First-principles data

Sr₂TiMnO₆ (strontium titanium manganese oxide) [P4/mmm] by CHGNet 0.3.0 (machine-learned potential) (remark: not the ground state; without LO-TO splitting) -> ω_max(Γ) 592 cm-1
Mo by GGA-PBEsol -> elastic stiffness constant C44 107.2 GPa [measured: C44 109 GPa (single crystal, 293 K)]
ordered Ge₀.₁₂₅Si₀.₈₇₅ [R3m] by DFT-LDA -> cell volume per atom 20.3 Å3/atom
rocksalt ScS [Fm3̄m], under biaxial strain of +1.5% in the (111) plane by GGA-PBE -> softest optical mode frequency at q = 0 (negative if unstable) 297.6 cm-1
C15 NbCr2 [Fd-3m], -1% biaxial strain in the (111) plane by PET-OMat-S (machine-learned potential) -> strain energy 2.345 meV per atom, direction-averaged in-plane stress σip (positive for tension) -2.745 GPa
calcite-type InBO₃ [R3̄c] by GGA-PBE -> cell parameter a 4.891 Å, c-axis lattice parameter 15.75 Å, volumetric mass density 5.302 g/cm³, average nearest-neighbor distance 1.548 Å [measured: a = 4.822, c = 15.438 Å (296 K, diffraction)]
NaCl-type HgS, relaxed from the rocksalt structure by r²SCAN (remark: doubtful: it includes the strain energy of another functional's geometry) -> E − E(Cmcm) -87.15 meV per atom
In3Ge [Fm-3m] by GGA-PBEsol (remark: doubtful) -> D(E) averaged from about 0.2 eV below to about 0.2 eV above EF 0.386 states/eV per atom
ordered Ge₀.₅Si₀.₅C [Pmm2] by GGA-PBEsol -> cell volume per atom 11.6 Å3/atom
Fe-Co-Pt-Ni compound FeCo₂PtNi₄ [P4̄m2] by RPBE -> D(E) averaged from about 0.2 eV below to about 0.2 eV above EF 1.106 states/eV per atom, spin polarization near EF -69.96 %, maximum local spin moment 2.820 μ_B
matlockite-type SrFCl, under biaxial strain of -2.4% in the (001) plane by revPBE -> me* 0.56 mₑ
AuP2SbSe6 [C2] by DFT-LDA (remark: doubtful) -> me* 0.69 mₑ